Calculated properties

Formula  Space group  Case  Method  Remark  Highest optical phonon frequency at Γ [cm⁻¹]  experiment
Pb$_{3}$Hg$_{3}$S$_{4}$Se$_{2}$  #156  -  PET-OMAD-S+D3(BJ) (machine-learned potential)  without LO-TO splitting  278  -
Cd3In2GaP3Se3  Cm  +1.6% biaxial strain in the (010) plane, other dimensions held  GGA-PBEsol  without LO-TO splitting  329  -
monoclinic wolframite-type CuWO$_{4}$  #13  -  PET-OMat-S (machine-learned potential)  not the ground state; without LO-TO splitting  851  CuWO4 (P-1): highest zone-centre phonon 905.9 cm⁻¹ (single crystal, Raman scattering)
K3NbO4  Imm2  on the lattice of Tl3NbO4  r²SCAN  without LO-TO splitting  860  -
Ba$_{4}$BiAsO$_{8}$  #65  [100] axis strained uniaxially by +0.75%  HSE  without LO-TO splitting  686  -
ordered AlAs$_{0.2}$Sb$_{0.8}$  #82  -  r²SCAN  without LO-TO splitting  329  -
Hf6PtAl2  P-62m  -2% biaxial strain in the (11-20) plane  SevenNet-0 (machine-learned potential)  without LO-TO splitting  241  -
NaFePb$_{2}$O$_{6}$  #146  -  MACE-MPA-0 (machine-learned potential)  without LO-TO splitting  562  -
Ge5SSe2Te2  R3m  -  PET-OMat-S (machine-learned potential)  without LO-TO splitting  237  -
SrLaAg$_{2}$Sb$_{2}$  #164  in the SrLaPd$_{2}$Sb$_{2}$ lattice  HSE  without LO-TO splitting  203  -
HfTa$_{2}$MoO$_{6}$  #146  -  PET-OMat-S (machine-learned potential)  without LO-TO splitting  563  -
NiPt  #221  in the NiAl lattice  HSE  without LO-TO splitting  280  -
Sn$_{2}$Ge$_{4}$SiC  #42  [001] axis strained uniaxially by +2.4%  HSE03  without LO-TO splitting  560  -
Rb$_{4}$Ta$_{3}$NbO$_{12}$  #229  -  r²SCAN  without LO-TO splitting  837  -
Cd5HgSe4Te2  P3m1  +4.5% uniaxial strain along [11-20], other dimensions held  MACE-MPA-0+D3(BJ) (machine-learned potential)  without LO-TO splitting  174  -
HfNb$_{2}$Mn  #71  -  GGA-PBEsol  without LO-TO splitting  252  -
CaSc2TiO6  R-3  on the lattice of CaSc2HfO6  r²SCAN  without LO-TO splitting  603  -
CaLa$_{2}$Ir  #166  -  GGA-PBEsol  without LO-TO splitting  136  -
Cd$_{3}$PbSe$_{4}$  #47  -  GGA-PBEsol  without LO-TO splitting  162  -
Ca2Rh3Cd  R-3m  -  GGA-PBEsol  without LO-TO splitting  258  -
ZrTaSi  I4/mmm  -  GGA-PBEsol  without LO-TO splitting  355  -
SbAsO$_{4}$  #88  -  rev-vdW-DF2  without LO-TO splitting  739  -
Ta4Rh  I4/m  -  SevenNet-l3i5 (machine-learned potential)  doubtful: it relaxed to a cell whose proportions differ from the given one's by over 8%; without LO-TO splitting  149  -
MgZn$_{2}$F$_{6}$  #162  under 8 GPa  r²SCAN  without LO-TO splitting  531  -
InSnF$_{5}$  #71  -1.5% (001) biaxial strain  r²SCAN  without LO-TO splitting  578  -
ordered Hf$_{0.5}$Ti$_{1.5}$Pd  #99  -  GGA-PBEsol  without LO-TO splitting  300  -
In$_{2}$Ga$_{2}$AsSb$_{3}$  #8  under 3 GPa  PET-MAD-S 1.6 (machine-learned potential)  without LO-TO splitting  254  -
SrMgSe4  I222  -  MACE-MPA-0 (machine-learned potential)  without LO-TO splitting  235  -
HRhTe2  Pmn21  -  r2SCAN+D3(BJ)  without LO-TO splitting  2004  -
HfCuSn  #186  [1-100] axis strained uniaxially by -2%  MACE-MPA-0 (machine-learned potential)  without LO-TO splitting  217  -
AlB$_{4}$N$_{5}$  #119  -  SG4  without LO-TO splitting  1193  -
GdSnS  #129  -  GGA-PBEsol  without LO-TO splitting  334  -